## hexagonal TbGa2 [P6/mmm]
HISS results
calculated E_gap: 0.0 eV

## GaTaO4 [Pbcn], (010) surface, 17.4 Å film
HISS results
calculated E_gap: 5.5 eV
experiment: bulk GaTaO4 (P2/c): band gap 4.61 eV (powder, diffuse reflectance)

## tetragonal GdZnAsO (100) [P4/nmm], 7.9 Å film
DFT-HSE06 results
calculated E_gap: 1.5 eV

## PoGa2Se4 [I4/m], (100) surface, 7.5 Å film
N12-SX results
calculated E_gap: 2.3 eV

## Ir2Ni [Pnma], (001) surface, 15.8 Å film
DFT-HSE06 results
calculated E_gap: 0.0 eV

## orthorhombic BaRu2O6 [Pbam]
PBEsol+DMFT results
calculated E_gap: 0.0 eV

## rhombohedral FePt2Ni2 [R3m]
optB88-vdW results
calculated E_gap: 0.0 eV

## rhombohedral Ag4Cu (10-11) [R-3m], 9.8 Å film
HSE12s results
calculated E_gap: 0.0 eV

## rhombohedral Sc2Se3 (scandium(III) selenide) [R-3c]
DFT-HSE06 results
calculated E_gap: 2.0 eV
experiment: Sc2Se3 (Fddd): band gap 2.13 eV

## orthorhombic TlCuHfS3 (110) [Cmcm], 3.5 Å film
vdW-DF3-opt2 results
remark: doubtful: the gap is so narrow that the bands may be crossed or inverted
calculated E_gap: 0.0 eV

## CaAuZn3, (100)-oriented slab, about 8 Å thick, with Cu for the outermost Au
DFT-HSE06 results
calculated E_gap: 0.0 eV

## monoclinic La2PdIn2 [C2/m]
optPBE-vdW results
calculated E_gap: 0.0 eV

## tetragonal Zr4CoAg (101) [P4/mcc], 6.2 Å film
DFT-HSE06 results
calculated E_gap: 0.0 eV

## cubic HfTiMoCo (110) [F-43m], 6.6 Å film
HSEsol results
calculated E_gap: 0.0 eV

## rhombohedral ScO (scandium monoxide) [R-3m], (11-20) slab, 9.8 Å film
r2SCAN+D3(BJ)-ATM results
calculated E_gap: 0.0 eV

## CaPtPdGa2 [P4/nmm], (100) surface, 8.2 Å film
HISS results
calculated E_gap: 0.0 eV

## Ti2CuAl3 [P63/mmc]
DFT-HSE06 results
calculated E_gap: 0.0 eV

## trigonal BaBePH (11-20) [P3m1], 6.0 Å film
r2SCAN+D4 results
calculated E_gap: 1.4 eV

## Cd3Zn2Te5 [I-4m2], (100) surface, 6.7 Å film
DFT-r2SCAN results
calculated E_gap: 1.9 eV
experiment: Zn0.40Cd0.60Te (alloy, F-43m): band gap 1.84 eV (film, 4.5 K, exciton photoluminescence plus binding energy)

## monoclinic Ge2Si2C (010) [Cm], 5.4 Å film
DFT-r2SCAN results
calculated E_gap: 0.0 eV

## orthorhombic Ti12Mo2FeNi [Cmmm]
DFT-PBEsol results
calculated E_gap: 0.0 eV

## tetragonal CrBr2 (chromium(II) bromide) [P42/mnm], (001) slab, 5.6 Å film
HISS results
calculated E_gap: 2.6 eV

## orthorhombic FeCo5 [Cmmm]
DFT-HSE06 results
calculated E_gap: 0.0 eV

## rhombohedral La2FeSnO6 (11-20) [R-3], 8.7 Å film
DFT-r2SCAN results
remark: not the ground state; doubtful: the cell's symmetry or starting geometry may have kept it from a lower structure
calculated E_gap: 0.0 eV